CdHgSTe (P3m1), biaxially strained by -0.5% in the (0001) plane by SevenNet-l3i5 (machine-learned potential) => strain energy per atom 0.310 meV atom⁻¹, mean biaxial stress (tension positive) -0.316 GPa
scandium aluminum gallium oxide (Sc2AlGaO6) (R3), biaxially strained by +1.2% in the (0001) plane by GGA-PBEsol => strain component in the direction normal to (0001) -1.015 %
rh-In2O3 by GGA-PBEsol => mean atomic volume 12.8 Å3/atom [expt.: volume 12.61 Å³/atom (diffraction)]
rock-salt GaN (Fm-3m), at 10 GPa by PET-OMat-S (machine-learned potential) => polycrystalline shear modulus in the Voigt-Reuss-Hill approximation 155.0 GPa, Hill Young's modulus E_H 384.1 GPa, relative enthalpy ΔH vs. the P63/mmc polymorph 133.0 meV atom⁻¹ [expt.: GaN (P63mc) at ambient pressure: shear modulus 120 GPa (isotropic average), Young's modulus 323 GPa (single crystal, 298 K)]
Mg3NiRhO6 (R-3c) by PBE+U => formation energy -1.97 eV per atom
barium zirconium titanium oxide (Ba2ZrTiO6) (Pmm2), +1.5% strain applied along the [001] axis by rigid-ion Morse (force field) (remark: doubtful) => strain energy per atom 2.359 meV atom⁻¹, σ_uniaxial (tensile > 0) 3.562 GPa
γ-CuBr by HSE => calculated electronic band gap 2.13 eV [expt.: band gap 2.94 eV (298 K)]
gold oxide (AuO2) (P4_2/mnm) by rVV10 (remark: doubtful) => volumetric mass density 10.21 g cm⁻³
BaPbZrSnO6 (Pmm2) by HSEsol => calculated electronic band gap 4.45 eV
HgZnGaBi2 (P2/m) by GGA-PBE => average distance from the Bi site to its 5 nearest neighbors 3.070 angstrom
rock-salt NbC (Fm-3m) by GGA-PBE (remark: without LO-TO splitting) => highest-frequency Γ mode without LO–TO splitting 517 cm⁻¹ [expt.: zone-centre TO phonon 17 THz (zone-centre optical mode, TO and LO not distinguished)]
iron lead tantalum oxide (FePb2TaO6) (Fm-3m) by r²SCAN (remark: not the ground state) => largest atomic spin magnetic moment 4.152 μB [expt.: FePb2TaO6 (alloy, R3m): ordered moment 3.08 μB (for Fe, 10 K, neutron powder diffraction)]
hafnium tungsten oxide (HfWO4) (Pmn2_1), at 2 GPa by PET-MAD-S 1.6 (machine-learned potential) => mean atomic volume 11.8 Å3/atom
BaTiO3 (Amm2), -2.4% biaxial strain in the (001) plane by rigid-ion Morse (force field) (remark: doubtful) => mean atomic volume 12.4 Å3/atom [expt.: unstrained BaTiO3 (Amm2): volume 12.85 Å³/atom (diffraction)]
AlB2N2As (Cm) by rVV10 => conduction-band effective mass 0.48 m0
LaAg2 intermetallic (P6/mmm), in the LaCu2 lattice by PET-OMat-S (machine-learned potential) => softest optical mode frequency at q = 0 (negative if unstable) 39.99 cm⁻¹
CoAl3 (P4/mmm) by GGA-PBE => single-crystal elastic constant C33 148.2 GPa, single-crystal elastic constant C44 7.28 GPa, Hill-averaged Poisson ratio 0.378
titanium tungsten carbide (TiWC) (P3m1) by r²SCAN => formation energy -0.55 eV per atom
cubic perovskite SrSnO3 by CHGNet 0.3.0 (machine-learned potential) (remark: without LO-TO splitting) => highest-frequency Γ mode without LO–TO splitting 595 cm⁻¹
In2Ga3As5 (R3m), +2% biaxial strain in the (0001) plane by GGA-PBEsol (remark: doubtful: the gap is so narrow that the bands may be crossed or inverted) => calculated electronic band gap 0.05 eV [expt.: Ga0.6In0.4As (alloy, F-43m): band gap 0.9 eV (polycrystal, direct, n-type, extrapolated to 0 K, optical absorption)]
LiBiTiSnO6 (R3), +1.5% strain applied along the [11-20] axis by GGA-PBEsol => conduction-band effective mass 2.48 m0
lithium barium phosphide (LiBaP) (P-62m), biaxially strained by +0.8% in the (0001) plane by MACE-MPA-0 (machine-learned potential) (remark: without LO-TO splitting) => highest-frequency Γ mode without LO–TO splitting 256 cm⁻¹
wurtzite AlN (P6_3mc) by rSCAN => calculated electronic band gap 4.95 eV [expt.: band gap 6.2 eV (wurtzite, 300 K, direct)]
cesium lithium bismuth bromide (Cs2LiBiBr6) (Fm-3m), -0.5% strain applied along the [111] axis by MACE-MPA-0 (machine-learned potential) => strain energy per atom 0.062 meV atom⁻¹, σ_uniaxial (tensile > 0) -0.110 GPa